At the r2SCAN+rVV10 level, tsumgallite (GaO₂H) shows an E_f of -1.78 eV/atom. Experimentally, it has a formation enthalpy of -705.1 kJ/mol (powder, from solubility measurements and heat-capacity entropy).

According to HSE06+D3, TlInI2 [Fm-3m] has a magnetization M of 0.00 μB/atom.

According to PBEsol, Ir₆OsSc [Fm-3m] (wavelength: 633, thickness: 10) has an average 400–700 nm optical absorption per particle volume for a small spherical nanoparticle in water of 9.8 μm² per μm³, an average 700–1350 nm optical absorption per particle volume for a small spherical nanoparticle in water of 2.7 μm² per μm³ and an imaginary part of the interband dielectric function averaged over 800–2500 nm of 64.9.

At the r2SCAN level, Ga2Te3 [Cc] shows a total (electronic + ionic) dielectric constant of 13.0.

At the HSE06 level, PtK₂Te₂ [Immm] shows a calculated Eg^dir of 2.19 eV.

According to r2SCAN+rVV10, Ba₅H₂O₂I₄ [P-4] has an E_f of -1.98 eV/atom.

According to HSE06, ordered Hg₀.₅Zn₀.₅Cl₂ [I-4] has a calculated band gap of 3.92 eV.

At the PET-MAD, harmonic (on a structure that the potential relaxed and DFT didn't) level, Zn₂Rh [Cmcm] shows a lowest zone-center optical phonon frequency (MLIP, imaginary shown as negative) of 79 1/cm, an ω_max(Γ) (MLIP, no LO-TO splitting) of 245 1/cm, a lowest cell-doubling zone-boundary phonon frequency (MLIP, imaginary modes shown as negative) of 47 1/cm, a most negative phonon frequency (MLIP, 0 if no imaginary modes) of 0 1/cm, a MLIP maximum phonon frequency of 245 1/cm and a ⟨ωph⟩ (ML potential) of 158 1/cm.

According to HSE06, PO₂ [R3] (spin-restricted) has a calculated band gap of 6.68 eV.

At the r2SCAN level, ZnCN₂ [P4₂/mmc] shows a volume per atom of 12.9 Å³/atom. Experiment gives ZnCN2 (I-42d) a volume of 13.16 Å³/atom (293 K, diffraction).

According to r2SCAN, Mo2CoGa2B2 [Cmmm] has a bulk modulus B0 of 222 GPa.

According to PBE, AlIr₃La₂ [R-3m] has a magnetization M of 0.00 μB/atom.

At the r2SCAN level, YCH [C2/m] shows an ω_log (r2SCAN) of 31.2 meV, a clean-limit London penetration depth (r2SCAN) of 69 nm, a ξ0 (clean limit, r2SCAN) of 310 nm, a relative width of the superconducting gap distribution on the Fermi surface (r2SCAN functional) of 60 % and a r2SCAN-calculated λ × mean-squared phonon energy of 1661 meV².

According to r2SCAN, Li₄BH₄I₃ [P6₃mc] has a crystal density of 2.86 g/cm^3 and an atomisation energy per atom of 3.00 eV/atom.

At the HSE06 level, PbCa₃O₄ [Pm-3m] shows an energy above the convex hull of competing phases of 115 meV atom⁻¹.

According to r2SCAN, MoSi [Pm-3m] (remark: the magnetic order is undecided) has a magnetization M of 0.09 μB/atom.